* rock-salt BaS in Fm-3m, on the r2SCAN+rVV10 structure: AFQMC, under hydrostatic pressure (remark: in a supercell of 8 atoms, carried to the infinite crystal by the RPA) bulk modulus 46 GPa [lab value: bulk modulus 55.1 GPa (high-pressure X-ray diffraction)]
* ErCl3 in C2/m: optB86b-vdW lattice constant a 6.740 Å, lattice constant b 11.637 Å, lattice constant c 6.339 Å, cell angle β 110.75 degrees
* alpha-manganese monoarsenide: optB88-vdW volume 16.0 Å³/atom [lab value: MnAs (Pnma): volume 16.73 Å³/atom (diffraction)]
* rhombohedral CsGeBr3 in R3m, on the r2SCAN+rVV10 structure: HISS calculated least direct gap 1.78 eV
* tetragonal caesium superoxide in #139: PBE+D3 spin moment of O 0.32 μB
* perovskite rubidium cobalt trifluoride: PBE (remark: of the electrons alone, at long wavelengths) refractive index 1.76, birefringence 0.000 [lab value: refractive index 1.504 (powder, at 589 nm, grain immersion)]
* CeTe3 in Cmcm: LDA volume 29.0 Å³/atom [lab value: CeTe3 (Ama2): volume 31.13 Å³/atom (diffraction)]
* cubic perovskite thallium manganese trichloride: vdW-DF2 elastic constant C33 53.8 GPa, elastic constant C44 16.0 GPa, elastic constant C66 16.0 GPa
* monoclinic chromous sulfide: PBE spin moment of Cr 2.95 μB [lab value: ordered moment 3.4 μB (for Cr, 77 K)]
* tantalum(V) chloride in #12: HSE06+D3 formation energy -1.50 eV/atom [lab value: formation enthalpy -856 kJ/mol]
* InBr in Cmcm: r²SCAN+rVV10 static dielectric constant 45.3 [lab value: static permittivity 34.7]
* marcasite-type RuAs2 in Pnnm, on the r2SCAN structure: evGW0 calculated least direct gap 1.15 eV
* Bi2I4O13 in #19, on the r2SCAN structure: r²SCAN0 calculated band gap 5.47 eV
* beta-beryllium diiodide: r²SCAN0 formation energy -0.74 eV/atom [lab value: BeI2 (phase not stated): formation enthalpy -192.5 kJ/mol (298.15 K)]
* rutile-type manganous fluoride: PBE+D3 (remark: D3 may have made this false) longitudinal speed of sound 5.67 km/s, transverse speed of sound 2.62 km/s, Debye temperature 360 K [lab value: longitudinal speed of sound 5.742 km/s (rutile, 293 K, Hill average of single-crystal constants, pulse ultrasonic), transverse speed of sound 2.841 km/s (rutile, 300 K, Hill average of single-crystal constants, pulse ultrasonic), Debye temperature 367 K (rutile, from elastic constants)]
* BeAlSiO4(OH) in P21/c: SCAN volume 8.6 Å³/atom [lab value: volume 8.67 Å³/atom (diffraction)]
* rhodium triarsenide in #204: HSE06+D3 isotropic shear modulus 92.9 GPa, isotropic Young's modulus 231 GPa, isotropic Poisson's ratio 0.242, elastic constant C11 284 GPa, elastic constant C12 82.0 GPa, elastic constant C13 82.0 GPa
* Bi4Ge3O12 in I-43d: HSE06 calculated least direct gap 5.03 eV [lab value: band gap 4.1 eV (eulytite, 298 K, approximate value)]
* iodargyrite (silver monoiodide): HSE06, corrected for spin-orbit coupling calculated band gap 2.26 eV [lab value: band gap 2.8 eV (wurtzite, 300 K)]
* Re2Al in I4/mmm: r²SCANh formation energy -0.35 eV/atom
* NaCl-type yttrium monosulphide: PBE formation energy -2.03 eV/atom
* colquiriite-type lithium strontium hexafluoroaluminate: HSE06 calculated least direct gap 9.72 eV [lab value: optical gap 10.4 eV (optical absorption edge)]
* cubic ruthenium diselenide: r2SCAN formation energy -0.52 eV/atom [lab value: formation enthalpy -170.55 kJ/mol]
* brannerite-type magnesium metavanadate: revPBE (remark: it relaxed far from the starting structure) volume 17.9 Å³/atom [lab value: volume 11.28 Å³/atom (diffraction)]
* Mn2BaSb2 in #139: HSE06+D3 (remark: D3 may have made this false; in its own antiferromagnetic order) magnetic moment 0.00 μB/atom
* SrIn2O4 in Pnma: rev-vdW-DF2 calculated band gap 1.91 eV [lab value: band gap 3.6 eV (tunnel structure)]
* chalcopyrite lithium gallium ditelluride in #122, on the r2SCAN+rVV10 structure: LC-ωPBE calculated band gap 6.82 eV [lab value: band gap 2.41 eV (chalcopyrite, single crystal, 298 K)]
* Hg2Pt in #123: PBEsol lattice constant a 4.725 Å, lattice constant c 2.927 Å [lab value: a = 4.687, c = 2.913 Å (diffraction)]
* Dy2S3 in Pnma, on the r2SCAN structure: G₀W₀@HSE06 (remark: 4f levels left out) calculated least direct gap 2.11 eV [lab value: band gap 1.77 eV (orthorhombic)]
* chalcopyrite silver gallium diselenide: PBE lattice constant a 6.046 Å, lattice constant c 11.263 Å [lab value: a = 5.985, c = 10.9 Å (chalcopyrite, 298 K)]
* copper in #225: vdW-DF3-opt2 isotropic shear modulus 52.8 GPa, isotropic Young's modulus 142 GPa, isotropic Poisson's ratio 0.342, elastic constant C11 187 GPa, elastic constant C12 131 GPa, elastic constant C13 131 GPa [lab value: shear modulus 48 GPa (bulk), Young's modulus 120 GPa (293 K, soft), Poisson's ratio 0.34 (isotropic), C11 169 GPa, C12 121.4 GPa (fcc)]
* D023 zirconium trialuminide in #139: rVV10 lattice constant a 4.019 Å, lattice constant c 17.338 Å [lab value: a = 4.014, c = 17.315 Å (powder X-ray diffraction)]